crystal; symmetry; case; functional; remark; result; experiment
MgCdZn2Se2S2; C2; -1.5% biaxial strain in the (001) plane; HSE; -; lowest optical phonon at the zone centre (negative if imaginary) 68.02 cm⁻¹; -
Cr2MoFe; Fm-3m; on the lattice of V2MoFe; r²SCAN; doubtful; computed band gap 0.00 eV; -
Al3BP3As; Pmm2; -1% biaxial strain in the (001) plane; ωB97X; -; computed smallest direct gap 6.149 eV; -
Rb3LiI8; Cm; -; DD-RSH-CAM+SOC; -; computed band gap 2.22 eV; -
Ru1 Y1; P63/mmc, No. 194; -; r²SCAN; -; computed band gap 0.00 eV; -
S3 Se1 Ti2; P-3m1, No. 164; -; rVV10; -; "density of states within about 0.4 eV of the Fermi level 0.298 states/eV per atom; shear modulus (Hill average) 25.74 GPa; Young's modulus (Hill average) 63.68 GPa; elastic constant C11 128.9 GPa; elastic constant C12 29.32 GPa; elastic constant C13 14.68 GPa"; -
Cu1 Li1 Mg1 S4 Sn1; I-4, No. 82; ε_biax = +1% in the (001) plane; SevenNet-l3i5 (machine-learned potential); -; lowest optical phonon at the zone centre (negative if imaginary) 78.49 cm⁻¹; -
Pb2In2O5; P4/mmm; -; GGA-PBEsol; -; computed smallest direct gap 0.972 eV; -
monoclinic Ba2BiSbO6; -; ε_[100] = +2%, uniaxial; rVV10; -; volume 16.4 Å³ per atom; unstrained Ba2BiSbO6 (C2/m): volume = 15.54 Å³/atom (diffraction)
O4 Ru1; I-42m, No. 121; -; r2SCAN+D3(BJ); -; volume 15.0 Å³ per atom; -
Fe3 Hf2 Ru3 Sn3 Ti1; Imm2, No. 44; -; SevenNet-0 (machine-learned potential); -; lowest optical phonon at the zone centre (negative if imaginary) 36.81 cm⁻¹; -
H8 Pd1 Pt1 Sr2; C2/m, No. 12; -; HSE; -; volume 12.4 Å³ per atom; -
c-BP; -; ε_[110] = -1%, uniaxial; PBE0; -; "computed smallest direct gap 4.899 eV; energy relative to the unstrained cell 1.584 meV/atom; uniaxial stress, positive in tension -4.202 GPa"; BP (F-43m): smallest direct gap = 4.25 eV (film, photo- and electroreflectance)
Ba2 La1 O6 Ru1; P-1, No. 2; +1% biaxial strain in (100), no Poisson relaxation; PBEsol+DMFT; not the ground state; "largest lasting moment of a d shell in the paramagnet 2.397 μB; largest instantaneous moment of a d shell 2.709 μB"; -
Cd2 Mg4 Se5 Te1; P1, No. 1; -; r²SCAN; -; "density 4.144 g/cm³; mean distance to the nearest neighbour 2.603 Å; lattice constant a 7.448 Å; lattice constant b 7.454 Å; lattice constant c 7.460 Å; mean distance from Te to its 4 nearest neighbours 2.771 Å"; -
Al2 In1 P3; I-4m2, No. 119; ε_biax = -1% in the (001) plane; DD-PBE0; -; computed smallest direct gap 2.430 eV; -
C6 Ge3 Si1; Cm, No. 8; -; HSE; -; energy of formation 0.92 eV per atom; -
B4 Ga1 P4 Sb1; I-4, No. 82; -; MS0; -; volume 14.2 Å³ per atom; -
As1 Ca1 Mg2 P1; P3m1, No. 156; -; r²SCAN; without LO-TO splitting; top optical phonon 312 cm⁻¹; -
B4 Mg1 Sc1; Pmmm, No. 47; 1/1 superlattice; r²SCAN; -; energy of formation -0.55 eV per atom; -
Hf1 Mg1 Pd1 Pt1; F-43m, No. 216; -; GGA-PBEsol; -; lowest optical phonon at the zone centre (negative if imaginary) 92.49 cm⁻¹; -
Cu1 Ni4 Pd3; R-3m, No. 166; -; GGA-PBEsol; -; bulk modulus 206 GPa; -
MgSc2Zn; Fm-3m; -; HSE; -; energy of formation -0.19 eV per atom; -
Al1 Cu2 In1 O4; P2/m, No. 10; -; r²SCAN; -; volume 11.7 Å³ per atom; -